{"compound": "Mg2Si (magnesium silicide)", "space_group": "No. 225", "expt.": "highest zone-centre phonon = 267 cm⁻¹ (at 300 K)", "method": "MACE-MPA-0 (machine-learned potential)", "remark": "without LO-TO splitting", "maximum zone-center phonon frequency (no LO-TO splitting) [1/cm]": 238}
{"compound": "K6CSe", "space_group": "No. 187", "method": "GGA-PBE", "remark": "doubtful: it includes the strain energy of another functional's geometry", "enthalpy of formation [eV/atom]": 0.26}
{"compound": "BeHgZn2Te4", "space_group": "No. 5", "system": "biaxially strained by +1.6% in the (001) plane", "method": "GGA-PBEsol", "unit-cell parameter a [Å]": 8.685, "lattice constant b [Å]": 24.83, "c-axis lattice parameter [Å]": 6.057, "theoretical density [g/cm³]": 6.201, "nearest-neighbor distance averaged over all atoms [Å]": 2.606, "minimum first-shell distance around Hg [Å]": 2.791}
{"compound": "ZnMnSeTe", "space_group": "No. 6", "method": "GGA-PBEsol", "magnetic moment per atom [μB/atom]": 0.00}